First-principles data

compound & space group & system & theory & remark & result & experiment \\
\hline
(10-10)-oriented rhombohedral Y4PdZn2Al surface & R-3m, rhombohedral & 5.7 Å slab & r²SCAN & - & work function 3.21 eV & - \\
tetragonal Ba2Pt5Si & I4mm, tetragonal & As_Si center, 1 out of 4 & r²SCAN & - & DOS within ~0.4 eV of E_F 0.298 states/eV per atom & - \\
W2Co3Ni3 & R32 & (10-10) surface, 5.8 Å film & r2SCAN+rVV10 & - & DOS within ~0.2 eV of E_F 0.783 states/eV per atom; spin polarization around the Fermi energy -21.66 %; maximum local spin moment 1.991 Bohr magnetons & - \\
(100)-oriented tetragonal LaRuFeSi2 surface & I-4m2, tetragonal & 8.2 Å slab & MGGAC & - & net spin moment 0.29 μB/atom & - \\
Hf3RhCo2 & Cmmm & (100) surface, 6.7 Å film & r²SCAN & - & work function 4.13 eV & - \\
rhombohedral Mn2FeMoO6 & R3, rhombohedral & - & GGA-PBEsol & doubtful & DOS within ~0.4 eV of E_F 0.620 states/eV per atom; spin polarization around the Fermi energy -40.38 %; maximum local spin moment 3.436 Bohr magnetons & ordered moment = 4 μB (for Mn, 10 K, powder neutron diffraction) \\
monoclinic K2RuO2F4 & C2/m, monoclinic & N_O center, 1 out of 8 & r²SCAN & doubtful: differences from other cells or methods may come from unequal k-meshes, smearings or other settings & maximum local spin moment 0.413 Bohr magnetons & - \\
cubic La2CrGa6 & Fm-3m, cubic & neutral Ga_Cr center, 36 atoms per supercell & HSE & not the ground state & DOS within ~0.4 eV of E_F 0.281 states/eV per atom; spin polarization around the Fermi energy -3.32 %; maximum local spin moment 3.047 Bohr magnetons & - \\
(10-10)-oriented rhombohedral Pb3CdS2Se2 surface & R-3m, rhombohedral & 6.0 Å slab & HSE & - & E_vac − E_VBM 5.16 eV & - \\
cubic ZrCo4Au & F-43m, cubic & neutral V_Au center, 24 atoms per supercell & r²SCAN & - & average displacement of first-nearest-neighbor atoms away from the defect site -0.008 Å; maximum change in position of a host atom 0.039 Å & - \\
(110)-oriented tetragonal ZrTi4Fe5 surface & P4/mmm, tetragonal & 6.3 Å slab & r²SCAN & doubtful & calculated band gap 0.00 eV & - \\
(11-20)-oriented rhombohedral CoNiCu2 surface & R-3m, rhombohedral & 4.9 Å slab & HISS & doubtful: the cells may be in different spin or electronic states, so their differences needn't come from the stated change & DOS within ~0.2 eV of E_F 0.335 states/eV per atom; spin polarization around the Fermi energy 4.40 %; maximum local spin moment 2.002 Bohr magnetons & - \\
(11-20)-oriented trigonal CaPdSeO6 surface & P312, trigonal & 5.0 Å slab & HSE & - & calculated direct band gap 2.407 eV & - \\
Pd3CuGa2 & P4/mmm & - & r²SCAN & - & DOS within ~0.4 eV of E_F 0.344 states/eV per atom & - \\
(100)-oriented orthorhombic Ta2VRu5 surface & Pbam, orthorhombic & 8.0 Å slab & GGA-PBEsol & - & DOS within ~0.2 eV of E_F 0.875 states/eV per atom & - \\
tetragonal Mn3Ge & I4/mmm, tetragonal & neutral Mn_Ge center, Mn-rich limit, 32-atom supercell & PET-OMat-S (machine-learned potential) & - & defect formation enthalpy ΔH_f 0.14 eV & - \\
cubic Zr3TaN & Pm-3m, cubic & - & GGA-PBEsol & - & DOS within ~0.4 eV of E_F 0.658 states/eV per atom & - \\
rhombohedral NbCo2Ni & R-3m, rhombohedral & - & PBEsol+SOC & - & net spin moment 0.12 μB/atom & - \\
rhombohedral YCu3Se3 & R-3, rhombohedral & Ni_Cu center, 1 out of 12 & GGA-PBEsol & doubtful & energy of substitution 0.44 eV & - \\
CsGdS2 & R-3m & neutral Gd vacancy, 28-atom cell, from the pure elements & r²SCAN & - & defect formation enthalpy ΔH_f 10.70 eV & - \\
rhombohedral Sc7NiBr12 & R-3, rhombohedral & neutral V_Br center (site 2 of 2), 40 atoms per supercell & r2SCAN0 & - & net spin magnetic moment per cell 3 Bohr magnetons; maximum local spin moment 0.778 Bohr magnetons & - \\
LaYIn6 & P4/mmm & - & r²SCAN & - & lattice constant a 4.694 Å; c lattice constant 9.387 Å & - \\
(110)-oriented tetragonal CrMnAl2 surface & P4mm, tetragonal & 6.1 Å slab & PET-OMat-S (machine-learned potential) & - & specific surface energy 1.79 J m⁻² & - \\
(110)-oriented tetragonal HfZr2Cu surface & P4/mmm, tetragonal & 6.7 Å slab & optB88-vdW & doubtful: it includes the strain energy of another functional's geometry & specific surface energy 1.84 J m⁻² & - \\
CaZn2Al2 & Cmme & Tl substituting for Al (5-fold site), 1 in 12 & GGA-PBEsol & - & energy of substitution 0.31 eV & - \\
(100)-oriented tetragonal BaAuAl2Ge surface & I4mm, tetragonal & 11.1 Å slab & r2SCAN+SOC & - & DOS within ~0.2 eV of E_F 0.370 states/eV per atom & - \\
(10-11)-oriented rhombohedral Ni2AuIn4 surface & R-3m, rhombohedral & 10.7 Å slab & HSE12s & doubtful: it includes the strain energy of another functional's geometry & specific surface energy 0.82 J m⁻² & - \\
Ag2Cu5Al5 & P3m1 & Ga substituting for Al (site 4 of 5), 5% Ga & HSE & - & DOS within ~0.4 eV of E_F 0.262 states/eV per atom & - \\
triclinic K3Cd3OCl8 & P1, triclinic & distant dopant pair & HSE & doubtful & calculated maximum bandgap in the neighbourhood of the Fermi energy 2.942 eV & - \\
cubic TaNi3 & Pm-3n, cubic & Ti_Ta center, 1 out of 8 & PET-OMat-S (machine-learned potential) & - & energy of substitution -0.21 eV & - \\
MoSi2-type Ti2Pd & - & La_Ti center, 10% La doping & r²SCAN & - & lattice constant a 3.188 Å; c lattice constant 10.03 Å; mean dopant–neighbour distance over the 14 closest atoms 3.104 Å; relative variation of the volume per atom 6.654 % & - \\
MnPt7Ge2Bi2 & I4/mmm & - & HSE & - & maximum local spin moment 4.345 Bohr magnetons & - \\